Computed values

[DFT (r2SCAN)] Hf-Os-Al-In compound Hf4Os2Al3In3 in P-6m2, superlattice with 1/1 periodicity: average volume per atom = 18 Å^3/atom
[DFT (r2SCAN)] Sc-Ag-Sn compound ScAg4Sn in F-43m: average volume per atom = 20 Å^3/atom
[PET-OMat-S (machine-learned potential)] manganese iron tin silicide (Mn2Fe4SnSi) in P4/mmm, superlattice with 1/1 periodicity: average volume per atom = 12 Å^3/atom
[MACE-MPA-0 (machine-learned potential)] TiNbCu4Al2 in P4/mmm, 2 + 2 superlattice: average volume per atom = 14 Å^3/atom
[AM05] hafnium ruthenium silicide (HfRuSi) in P-6m2: average volume per atom = 16 Å^3/atom
[MACE-MPA-0 (machine-learned potential)] rock-salt InSb in Fm-3m: average volume per atom = 29 Å^3/atom [expt.: InSb (F-43m): volume 33.85 Å³/atom (diffraction)]
[hybrid DFT (HSE06)] magnesium cadmium scandium nitride (MgCdScN) in P2/m, superlattice with 3/3 periodicity: average volume per atom = 18 Å^3/atom
[DFT (r2SCAN)] Cd2Hg2SeTe3 in P3m1, superlattice with 2/2 periodicity: average volume per atom = 34 Å^3/atom
[hybrid DFT (HSE06)] Mg-Ru-Cu-Ag compound Mg4Ru2CuAg in P4/mmm, superlattice with 1/1 periodicity: average volume per atom = 16 Å^3/atom
[DFT-PBEsol] Rh-Al-Ga compound Rh2AlGa in P-3m1, superlattice with 3/3 periodicity: average volume per atom = 13 Å^3/atom
[MACE-MPA-0 (machine-learned potential)] Nb-Co-Al-Ga compound Nb2Co4AlGa in P4/mmm, superlattice with 1/1 periodicity: average volume per atom = 13 Å^3/atom
[hybrid DFT (HSE06)] Al2Te3 in I41md: average volume per atom = 36 Å^3/atom
[DFT-PBEsol] iron cobalt zinc silicide (FeCoZnSi) in P4/mmm, superlattice with 1/1 periodicity: average volume per atom = 11 Å^3/atom
[DFT-PBEsol] strontium platinum germanide (SrPt2Ge) in R-3m: average volume per atom = 22 Å^3/atom
[DFT-PBEsol] chromium molybdenum silicide (Cr3Mo3Si2) in R-3, superlattice with 2/2 periodicity: average volume per atom = 13 Å^3/atom
[WC] Ta-V-Fe compound Ta2VFe in P4/mmm: average volume per atom = 15 Å^3/atom